Calculated properties

orthorhombic C3Si in Pmma, No. 51 was studied in HSE06 hybrid DFT, where its theoretical energy gap equals 1.3 eV.
orthorhombic TiAl3 in Fmmm, No. 69 was studied in HSE06 hybrid DFT, where its theoretical energy gap equals 0.0 eV. Experiment gives TiAl3 (phase not stated) a band gap of 0 eV (metallic, no gap).
Within TM, trigonal RaSrPd2O6 in P3m1, No. 156 is found to have a theoretical energy gap of 1.6 eV.
monoclinic CsSnFBr2 in P21/m, No. 11 was studied in PBEsol+D3(BJ), where its theoretical energy gap equals 2.7 eV.
Within MS2, tetragonal CaFe2Al3 in P4/mmm, No. 123 (under +3.38% shear between [110] and [001]) is found to have a theoretical energy gap of 0.0 eV.
trigonal Cd5HgSe3Te3 in P3m1, No. 156 was studied in WC, where its theoretical energy gap equals 0.0 eV.
trigonal ordered ZnS0.8Te0.2 in P3m1, No. 156 (-3% strain along the [1-100] axis, no transverse cell relaxation) was studied in MGGAC, where its theoretical energy gap equals 1.0 eV.
Within HSE06 hybrid DFT, rhombohedral MgO in R3m, No. 160 (at the lattice parameters of ZnO) is found to have a theoretical energy gap of 5.2 eV. As measured, unstrained MgO (Fm-3m) has a band gap of 7.8 eV.
Within r²SCAN+D3(BJ)-ATM, rhombohedral SrClBr in R-3m, No. 166 (biaxial ε_∥ = -0.5%, (11-20) plane) is found to have a theoretical energy gap of 5.3 eV.
Within DD-RSH-CAM, AgCd2AlTe4 in I-42m is found to have a theoretical energy gap of 2.0 eV.
Within HSE12, rhombohedral ordered Cd0.75Hg0.25S0.5Te0.5 in R3m, No. 160 is found to have a theoretical energy gap of 0.8 eV.
Within HSE06 hybrid DFT, tetragonal LaTiRh2Zn in I-4m2, No. 119 (at the lattice parameters of LaTiPt2Zn) is found to have a theoretical energy gap of 0.0 eV.
Within DFT (PBEsol), chalcopyrite CuGaTe2 in I-42d (+3% uniaxial strain along [100], other dimensions held) is found to have a theoretical energy gap of 0.2 eV. Experiment gives CuGaTe2 (I-42d) a band gap of 1.24 eV (300 K, p-type).
trigonal SrBi2S6 in P-31m, No. 162 (uniaxially strained by +2% along [1-100]) was studied in DFT (PBEsol), where its theoretical energy gap equals 0.0 eV.
rhombohedral ordered Ba0.5Sr0.5HfO3 in R3, No. 146 (at 10 GPa) was studied in DD-r²SCANH, where its theoretical energy gap equals 7.4 eV.
Within HSE06 hybrid DFT, tetragonal ZrNbGa2Sb2 in P4mm, No. 99 is found to have a theoretical energy gap of 0.0 eV.